First-principles data

At the SevenNet-l3i5 (machine-learned potential) level, TaW2C2 (space group Immm) shows a cell volume per atom of 12.2 Å³/atom.
According to r2SCAN meta-GGA, Cd2SeTe (space group Pmmn) has a cell volume per atom of 25.6 Å³/atom.
According to Stillinger-Weber (force field), CdHg3Zn4S8 (space group P3m1) has a cell volume per atom of 22.3 Å³/atom.
According to r2SCAN meta-GGA, RaNiBr6 (space group R-3m, rhombohedral) has a cell volume per atom of 30.0 Å³/atom.
In the lab, ZrAl3 (I4/mmm) shows a volume of 17.26 Å³/atom (diffraction). At the r²SCAN+SOC level, L12 ZrAl3 (space group Pm-3m) shows a cell volume per atom of 17.0 Å³/atom.
According to GGA-PBEsol, Cs2KInCl6 (space group R-3) has a cell volume per atom of 32.2 Å³/atom.
According to HSE06 hybrid DFT, Gd3Pd5RhIn3 (space group Imm2) has a cell volume per atom of 19.6 Å³/atom.
In the lab, CeScSi (I4/mmm) shows a volume of 24.26 Å³/atom (diffraction). At the GGA-PBEsol level, CeScSi (space group I4/mmm) shows a cell volume per atom of 22.6 Å³/atom.
According to DFT-LDA, GaAl6P4As3 (space group R3m) has a cell volume per atom of 20.9 Å³/atom.
According to optPBE-vdW, BaAuAgGe2 (space group F222, orthorhombic) has a cell volume per atom of 23.8 Å³/atom.
According to HSEsol, BaAuZn2Si (space group I4mm) has a cell volume per atom of 21.0 Å³/atom.
At the r2SCAN meta-GGA level, Ga2Te5 (space group I4/m, tetragonal) (+1.5% uniaxial strain parallel to [100]) shows a cell volume per atom of 33.3 Å³/atom.
According to HSE06 hybrid DFT, ordered CeMnSi0.5Ge0.5 (space group P4mm, tetragonal) has a cell volume per atom of 18.6 Å³/atom.
According to DFT-LDA, AlInGa2As3Sb (space group Amm2) (+4.5% biaxial strain in the (001) plane) has a cell volume per atom of 26.0 Å³/atom.
According to SCAN, Zr2ZnAl (space group Pmmm, orthorhombic) has a cell volume per atom of 18.6 Å³/atom.
As measured, PbTiO3 (P4mm) has a volume of 12.68 Å³/atom (298 K, diffraction). At the GGA-PBEsol level, tetragonal PbTiO3 (space group P4mm) shows a cell volume per atom of 12.6 Å³/atom.